DFT results

Nb2Mg4O9 (space group No. 165) by r²SCANh => calculated band gap 5.08 eV
cubic CoO (space group No. 225) by r²SCAN+U => net moment 0.00 μB/atom
Ba2ZnMoO6 (space group Fm-3m) by r²SCANh => net moment 0.00 μB/atom
RhNiCo6 (space group No. 187) by PBE => largest atomic moment 1.77 μB, magnetisation 1.46 T, size of the spin polarisation at Fermi level 49 %, lead of parallel spins over the best other order 64 meV per magnetic atom
VFe4O8 (space group No. 12) by r²SCAN+U => largest atomic moment 3.92 μB, magnetisation 0.08 T, lead of parallel spins over the best other order -202 meV per magnetic atom
Cd2B2O5 (space group No. 7) by r²SCANh => calculated band gap 3.73 eV
FeO(OH) (space group Pm) by r²SCAN+rVV10 => volume 9.2 Å³/atom; vs lab value: FeO(OH) (Cmc21): volume = 9.32 Å³/atom (diffraction)
K2CuHgI5 (space group Cc) by r²SCAN+rVV10 => calculated band gap 1.47 eV
CoNiO3 (space group No. 148) by G0W0@HSE06 => least direct gap within one spin by G0W0 from HSE06 2.12 eV, splitting of the conduction edge between the spins by G0W0 from HSE06 0.44 eV, band gap by G0W0 from HSE06 1.60 eV, splitting of the valence edge between the spins by G0W0 from HSE06 0.38 eV
Al3AsP2 (space group No. 36) by HSE06 => calculated least direct gap 2.88 eV
K2NiF4-type PbBa2O4, compare: elements by PBEsol => volume in PBEsol 17.47 Å³ per atom, formation energy in PBEsol -2.066 eV per atom; vs lab value: volume = 17.44 Å³/atom (diffraction)
Be4NaO4 (space group No. 187) by r²SCAN+rVV10 => volume 18.0 Å³/atom
Cs3NiO6 (space group No. 2) by r²SCAN+U => volume 22.6 Å³/atom
Ir6Y2P (space group No. 166) by r2SCAN => energy of formation -0.61 eV/atom
FeRb2F6 (space group No. 139) by r²SCAN+U fit to orders, mean field => mean-field Curie temperature by the fit to orders 4 K
CuCo4O5 (space group C2/m) by r²SCAN+U => net moment 0.00 μB/atom
Li2MnF5 (space group C2/c) by r²SCAN+U => volume 10.5 Å³/atom; vs lab value: volume = 10.62 Å³/atom (diffraction)
InSr6SbO2 (space group No. 225) by PBE => net moment 0.00 μB/atom
AlCo4Fe3 (space group No. 229) by r2SCAN => volume 11.4 Å³/atom
Ca2NaN6 (space group No. 139) by r2SCAN => energy of formation -0.43 eV/atom
Mo2MnO4 (space group No. 46) by r2SCAN => net moment 0.00 μB/atom
Sc2CI2 (space group No. 164) by r²SCAN+rVV10 => volume 23.1 Å³/atom
FeMnF6 (space group No. 15) by a study of an altermagnet's splitting in HSE06 (with r²SCAN's k-mesh correction) (remark: from a coarse k-mesh) => mean altermagnetic splitting in HSE06 0.111 eV
TlRbCl4 (space group No. 88) by r²SCAN+rVV10 => volume 31.8 Å³/atom
Hf2CuNaSe5 (space group No. 63) by HSE06 => calculated band gap 1.20 eV
WVBa2O6 (space group No. 225) by r²SCAN+rVV10 => net moment 0.00 μB/atom
CoCr5B4 (space group No. 83) by PBE => density 6.80 g/cm³, energy above competing phases 14 meV/atom, cohesive energy 5.49 eV/atom, states at Fermi level 0.81 per eV per atom
Li3CdGe (space group R3m) by r²SCAN+rVV10 => net moment 0.00 μB/atom
Y3SbSe6 (space group No. 11) by r²SCAN+rVV10 => volume 29.0 Å³/atom
MoTi2B2 (space group No. 127) by r2SCAN => volume 11.4 Å³/atom
CrNaTe2 (space group No. 166) by PBE => volume 26.6 Å³/atom
AlGaMnO4 (space group No. 74) by r²SCAN+U => largest atomic moment 4.14 μB, magnetisation 0.00 T, lead of parallel spins over the best other order -49 meV per magnetic atom